First-principles data

GGA-PBEsol predicts that tetragonal Ce2NBi (space group No. 129) (remark: without LO-TO splitting) has a highest phonon wavenumber at q = 0 (without LO–TO splitting) of 406 cm-1.
r2SCAN+rVV10 predicts that rhombohedral SnGeSb2Te5 (space group No. 160) has a volume of 31.7 Å3/atom.
MS2 predicts that orthorhombic TaMoPt2 (space group No. 47) has a DOS within ~0.2 eV of EF of 0.721 states/eV per atom and a Fermi velocity averaged over the Fermi surface of 3.778 10⁵ m/s.
GGA-PBEsol gives hexagonal HfTaAlC (space group No. 187) an elastic tensor component C33 of 290.0 GPa, an elastic tensor component C44 of 133.9 GPa, a Poisson's ratio (Voigt–Reuss–Hill average) of 0.222, a vL (polycrystal) of 5.531 km/s, a polycrystalline transverse sound velocity of 3.307 km/s and an elastic Debye temperature θD of 441.4 K.
In the lab, unstrained AuSn4 (Aea2) shows a volume of 24.84 Å³/atom (diffraction). HSE predicts that eta-AuSn4 (space group No. 68) (uniaxially strained by -1.6% along [001]) has a volume of 25.2 Å3/atom.
vdW-DF gives monoclinic Sc2InAlN4 (space group No. 12) (remark: doubtful: it includes the strain energy of another functional's geometry) a formation energy from the elements of -1.29 eV per atom.
HSE gives monoclinic Mg2SnHg3Se3Te3 (space group No. 8) a min. optical phonon freq. at Γ (imag. as negative) of 29.13 cm-1.
MACE-MPA-0 (machine-learned potential) gives Cs4Cu2AuAg (space group Pmm2) an elastic Debye temperature θD of 104.1 K.
GGA-PBEsol predicts that LiIn3Sb2Te2 (space group P-4m2) has a theoretical E_gap of 0.19 eV.
PET-OMAD-S (machine-learned potential) gives TiTaNb2C2 (space group P3m1) a volume of 13.5 Å3/atom.
GGA-PBEsol gives cubic molybdenum dioxide (space group No. 225) a largest single-site spin moment (m_max) of 1.401 μ_B.
GGA-PBEsol gives cubic ScIrCoIn (space group No. 216) an elastic tensor component C44 of 98.07 GPa, a Poisson's ratio (Voigt–Reuss–Hill average) of 0.310, a vL (polycrystal) of 4.953 km/s, a polycrystalline transverse sound velocity of 2.600 km/s and an elastic Debye temperature θD of 347.8 K.
r²SCAN predicts that hexagonal Mg2ZnAl (space group No. 194) has a crystal density of 3.095 g cm⁻³, an avg. NN distance rNN of 2.740 angstrom, an a-axis lattice constant of 4.463 angstrom, a c of 8.769 angstrom and an avg. NN distance at the Zn site (11 neighbors) of 2.852 angstrom.
optB88-vdW predicts that trigonal NbMoSe3Te (space group No. 156) has a volume of 23.5 Å3/atom.
r²SCAN predicts that monoclinic Ge3SSe2 (space group No. 15) has a formation energy from the elements of -0.14 eV per atom.
HSE gives trigonal Al2BP3 (space group No. 156) (-1.5% biaxial (0001) strain at constant perpendicular cell length) a theoretical min. direct gap of 2.267 eV.
BLYP predicts that orthorhombic TaRuIrCo (space group No. 47) has a DOS within ~0.2 eV of EF of 0.880 states/eV per atom and a Fermi velocity averaged over the Fermi surface of 3.993 10⁵ m/s.
r²SCAN gives rhombohedral BaSrCuGe (space group No. 160) a bulk resistivity at room temperature of 58.6 μΩ·cm.
rVV10 predicts that orthorhombic BeZnBr4 (space group No. 23) has a formation energy from the elements of -1.16 eV per atom.
PBEsol+DMFT gives hexagonal ordered Mo0.5W0.5Te2 (space group No. 187) ((1,1) superlattice) a theoretical E_gap of 0.79 eV.
PET-MAD-S 1.6 (machine-learned potential) gives rhombohedral HgInPTe (space group No. 160) (under biaxial strain of +1.5% in the (10-10) plane) a min. optical phonon freq. at Γ (imag. as negative) of 33.96 cm-1.
r²SCAN predicts that tetragonal Ta4AlGe (space group No. 97) has a volume of 16.8 Å3/atom.
GGA-PBEsol gives monoclinic LuAsS2 (space group No. 8) (remark: doubtful) a ⟨ε∞⟩ of 8.101 and a direction-averaged n(0) of 2.846.
r²SCAN gives monoclinic ordered InSb0.25P0.75 (space group No. 8) (remark: without LO-TO splitting) a highest phonon wavenumber at q = 0 (without LO–TO splitting) of 312 cm-1.
mBEEF predicts that MgPtPdGe (space group Pmmm) has a volume of 14.9 Å3/atom.
GGA-PBEsol gives monoclinic Cd6S2Te3Se (space group No. 8) an a-axis lattice constant of 22.79 angstrom, a length of lattice vector b of 4.390 angstrom, a c of 7.577 angstrom, a crystal density of 5.571 g cm⁻³, an avg. NN distance rNN of 2.632 angstrom and an interaxial angle β in the conventional cell of 109.3 deg.
PET-OMat-S (machine-learned potential) gives tetragonal AgTi4 (space group No. 139) (strained +1.5% in shear between [100] and [001]) a strain energy Es of 0.764 meV/atom and a τ of 0.944 GPa.
PET-MAD-S 1.6+D3(BJ) (machine-learned potential) gives ScZn3GaO6 (space group R3m) a volume of 11.4 Å3/atom.
optB86b-vdW gives beta-tin a resistivity–mean free path product in the basal plane of 8.024 10⁻¹⁶ Ω m² and an out-of-plane (c-axis) ρλ product of 9.441 10⁻¹⁶ Ω m².
HSE gives trigonal Sc2InGaO6 (space group No. 164) (uniaxially strained by -3% along [0001]) a mean ε_trans of 0.619 %.
TASK predicts that Zn3PI3 (space group Pm) (-3.6% uniaxial strain along [100]) has a theoretical min. direct gap of 3.347 eV.
MS2 gives Mg2HgZn3O6 (space group P3m1) (remark: doubtful: it includes the strain energy of another functional's geometry) a formation energy from the elements of -1.67 eV per atom.